{"formula": "α-BiFeO₃", "case": "under biaxial strain of -3% in the (0001) plane", "xc": "SCAN+rVV10", "volume [Å³/atom]": 12, "experiment": "unstrained BiFeO3 (R3c): volume 12.47 Å³/atom (295 K, diffraction)"}